Crystal, Space group, Case, Method, Remark, Result, measured
Ta₃Hf₃N, "Fd3̄m, #227", -, r2SCAN, -, average volume per atom 17.5 Å^3/atom, -
ZnNdSbO, "P4/nmm, #129", -, G₀W₀@r²SCAN, 4f levels left out, calculated G0W0 band gap 0.92 eV, -
FeGdSi, "P4/nmm, #129", -, r2SCAN, -, site magnetic moment (max.) 7.27 μB; μ_0M_s 1.14 T; absolute spin polarisation at the Fermi level 0.00 %; ferromagnetic stabilization energy relative to the lowest competing magnetic order -19 meV per magnetic atom, saturation moment per atom = 2.37 μB (PbFCl type)
indium triphosphide, "R3̄m, #166", -, r²SCAN+rVV10, -, average volume per atom 20.0 Å^3/atom, volume = 19.79 Å³/atom (diffraction)
RbSb2Se4, P-1, -, G₀W₀@r²SCAN (with r²SCAN's spin-orbit coupling added), -, calculated lowest direct energy gap at the G0W0 level including spin–orbit interaction 2.12 eV; lowest direct bandgap relative to the fundamental bandgap (one-shot GW with spin-orbit interaction) 0.43 eV, -
Os₄Ca₃Ge₄, "I4̄3m, #217", -, r2SCAN, -, average volume per atom 19.9 Å^3/atom, -
InZn₃CuS₅, "P1, #1", -, r2SCAN, -, ρ 4.39 g/cm^3; energy relative to competing phases 11 meV per atom; cohesive energy Ec 3.38 eV/atom, -
orthorhombic terbium cobaltite, -, -, r²SCAN+rVV10, -, ρ 8.65 g/cm^3; energy relative to competing phases -40 meV per atom, -
Nb2Sn, I4/mmm, -, r2SCAN, -, shear modulus G 85 GPa; Young's modulus of elasticity 216 GPa, -
In₃PTe₃, "Cm, #8", -, r2SCAN, -, shear modulus G 18 GPa; Young's modulus of elasticity 46 GPa, -
CdPt₂, "Fd3̄m, #227", (211) slab, r²SCAN+rVV10, -, vacuum work function 4.87 eV, -
Hf₇NbP₁₆O₅₆, "P1, #1", -, r2SCAN, -, average volume per atom 14.7 Å^3/atom, -
Sr2Bi2S5, P-3m1, -, r²SCAN+rVV10, -, calculated energy gap 1.39 eV, -
InHf₂N, "P6₃/mmc, #194", (101̄2) slab, r2SCAN, -, surface formation energy 1.69 J m⁻², -
Cs2LiLuCl6, Fm-3m, (111) surface, r2SCAN, may be polar, surface formation energy 0.44 J m⁻², -
CuAl2-type dimanganese boride, -, (110) slab, r2SCAN, -, surface formation energy 2.71 J m⁻², -